First-principles data

1. MoP (space group P3m1), Y substituting for Mo, 1 in 18: PET-MAD-S 1.6 (machine-learned potential) substitution energy 0.03 eV
2. ordered In0.2Al0.8P0.6Sb0.4 (space group Cm), As_P defect (site 3 of 3), substitution level 1/9: DFT (r2SCAN) calculated widest gap near the Fermi level 1.308 eV, calculated gap between filled and empty levels 1.308 eV
3. AlCoAg2F7 (space group Imma): r2SCAN50 calculated widest gap near the Fermi level 7.488 eV, calculated gap between filled and empty levels 7.488 eV, largest spin moment on one atom 2.790 μB
4. CoNi2Al2 (space group I4/mmm): DFT (LDA) (remark: doubtful) density of states within about 0.2 eV of the Fermi level 0.494 states/eV per atom
5. Heusler TiCo2Al (space group Fm-3m), Pt substituting for Ti, 1 in 8: PBEsol+DMFT largest lasting moment of a d shell in the paramagnet 0.416 μB, largest instantaneous moment of a d shell 1.584 μB
6. Ag2La2O5 (space group C2/m): mBEEF (remark: doubtful: it includes the strain energy of another functional's geometry) energy of formation -2.17 eV per atom
7. ordered Hf0.5Zr0.5S0.75Se1.25 (space group P1), As_Se defect (site 4 of 5), substitution level 1/10: r2SCAN+D3(BJ)-ATM (remark: doubtful) net spin moment of the cell 0.330 μB, largest spin moment on one atom 0.082 μB
8. Mn16SiGe (space group C2/m): vdW-DF2 volume 11.6 Å³ per atom
9. Pd2AgSb, (110) film, about 9 Å thick (on the ordered crystal's own axes), with Cu for the outermost Ag: DFT (r2SCAN) (remark: doubtful) density of states within about 0.2 eV of the Fermi level 0.482 states/eV per atom
10. Zn4Hg8Se6Te3S3 (space group Cm): DFT (LDA) calculated band gap 0.00 eV
11. CaAl2Si2 (space group P63/mmc): r2SCAN+SOC density of states within about 0.4 eV of the Fermi level 0.146 states/eV per atom
12. Al4Rh2Ir (space group Cmmm): DFT (r2SCAN) density of states within about 0.4 eV of the Fermi level 0.347 states/eV per atom, shear modulus (Hill average) 89.72 GPa, Young's modulus (Hill average) 231.6 GPa, Poisson's ratio (Hill average) 0.290, longitudinal speed of sound in a polycrystal 6.103 km/s, transverse speed of sound in a polycrystal 3.317 km/s
13. Sc3LaO6 (space group R3), neutral Cu_i defect, 40 atoms per supercell: HISS calculated widest gap near the Fermi level 3.774 eV, calculated gap between filled and empty levels 1.736 eV, net spin moment of the cell 1 μB, largest spin moment on one atom 0.315 μB
14. In4GaN5 (space group Imm2): hybrid DFT (HSE06) calculated band gap 0.81 eV [measured: Ga0.2In0.8N (alloy, P63mc): band gap = 0.98 eV (film, 10 K, photoluminescence)]
15. Ni5O8 (space group C2/m), neutral O vacancy (site 1 of 3), 26-atom cell: hybrid DFT (HSE06) (remark: not the ground state; doubtful) calculated widest gap near the Fermi level 0.928 eV, calculated gap between filled and empty levels 0.347 eV, net spin moment of the cell 8 μB, largest spin moment on one atom 1.668 μB
16. BiSn3Cu4 (space group Pmm2): r2SCAN+SOC calculated band gap 0.00 eV
17. NiPt3AgFe5 (space group Pmm2): GAM (remark: doubtful: it includes the strain energy of another functional's geometry) energy of mixing from Fe5Pt4Ni and Fe5Ag4Ni in the Pmmm structure -6.324 meV/atom
18. YNi4Zn8 (space group C2/m), Co substituting for Ni, 1 in 8: DFT (r2SCAN) density of states within about 0.4 eV of the Fermi level 0.532 states/eV per atom
19. AlWNbC (space group P-3m1), Hg_Al defect, substitution level 1/8: DFT (r2SCAN) substitution energy 1.24 eV
20. L12 Pt3V(311) surface, 3.5-Å-thick slab: hybrid DFT (HSE06) calculated band gap 0.00 eV
21. ordered Ta0.5Nb0.5MoP2 (space group P3m1), neutral Nb_i defect, 48-atom cell, μ_i = μ_i(pure element): PET-OMAD-S (machine-learned potential) (remark: doubtful: a label or description may not fit the structure that was computed) defect formation energy 5.35 eV
22. CuPt4 (space group R-3m): PET-OMat-S (machine-learned potential) shear modulus (Hill average) 57.03 GPa, Young's modulus (Hill average) 157.4 GPa, elastic constant C11 334.7 GPa, elastic constant C12 171.3 GPa, elastic constant C13 162.9 GPa, elastic constant C33 300.6 GPa
23. Ni2VSi3 (space group P-4m2), neutral C_i defect, 24 atoms per supercell: DFT (LDA) density of states within about 0.4 eV of the Fermi level 0.548 states/eV per atom
24. Sb2S2Te (space group R-3m), nanosheet, 1-layer: r2SCAN+D3(BJ) ionization potential 6.03 eV